Compound, Symmetry, Case, Theory, Remark, Result, experimental value
β-HgS, F-43m, -, HSE06, -, theoretical widest DOS gap near the Fermi level EF 0.379 eV; theoretical energy gap between occupied and unoccupied states 0.379 eV, "HgS (F-43m): optical gap = 0.54 eV (film, absorption edge from transmission and reflection)"
Cd2SnO4, Pbam, "Pb substituting for Sn, 1 in 4", HISS, -, theoretical widest DOS gap near the Fermi level EF 2.886 eV; theoretical energy gap between occupied and unoccupied states 2.886 eV, -
Sc4N2Te3, Pnma, -, HSE06, -, theoretical widest DOS gap near the Fermi level EF 1.758 eV; theoretical energy gap between occupied and unoccupied states 1.758 eV, -
rutile germanium dioxide, -, -, r2SCAN+D3(BJ), -, theoretical widest DOS gap near the Fermi level EF 2.498 eV; theoretical energy gap between occupied and unoccupied states 2.498 eV, "band gap = 4.68 eV (rutile, 10 K, optical absorption)"
SrAl2Ge2O8, P-3, -, DD-PBE0, -, theoretical widest DOS gap near the Fermi level EF 7.835 eV; theoretical energy gap between occupied and unoccupied states 7.835 eV, -
calcium silicon nitride, I-42d, "neutral vacant calcium site, 64-atom simulation cell", LDA, -, theoretical widest DOS gap near the Fermi level EF 3.782 eV; theoretical energy gap between occupied and unoccupied states 0.000 eV, "undoped CaSiN2 (orthorhombic, Pbca): optical gap = 4.16 eV (powder, diffuse reflection spectrum)"
magnesium vanadium oxide (MgV2O5), Cmcm, "cadmium-on-vanadium substitution, 25% Cd doping", r²SCAN, "doubtful: the moment doesn't fit the electron count, so bands are partly filled on this k-mesh", theoretical widest DOS gap near the Fermi level EF 0.736 eV; theoretical energy gap between occupied and unoccupied states 0.000 eV, -
KNaPH, P3m1, -, r2SCAN+rVV10, -, theoretical widest DOS gap near the Fermi level EF 1.553 eV; theoretical energy gap between occupied and unoccupied states 1.553 eV, -
PbB2ZrO6, R-3, -, r2SCAN+rVV10, -, theoretical widest DOS gap near the Fermi level EF 4.458 eV; theoretical energy gap between occupied and unoccupied states 4.458 eV, -
thallium cobalt trichloride, P6_3/mmc, "neutral oxygen interstitial, 30-atom simulation cell", HSE06, "doubtful: the cells may be in different spin or electronic states, so their differences needn't come from the stated change", theoretical widest DOS gap near the Fermi level EF 3.605 eV; theoretical energy gap between occupied and unoccupied states 3.605 eV, -
rubidium chloride (RbCl2), I4/mmm, -, DD-r2SCANH, -, theoretical widest DOS gap near the Fermi level EF 4.982 eV; theoretical energy gap between occupied and unoccupied states 4.982 eV, -
GaAl7P4As4, P1, "neutral antisite gallium on the arsenic sublattice (site 1 of 4), 32-atom simulation cell", HSE06, "doubtful: the moment doesn't fit the electron count, so bands are partly filled on this k-mesh", theoretical widest DOS gap near the Fermi level EF 0.510 eV; theoretical energy gap between occupied and unoccupied states 0.000 eV; net μ_spin per cell 1 μ_B; highest spin magnetic moment among all atomic sites 0.177 μ_B, -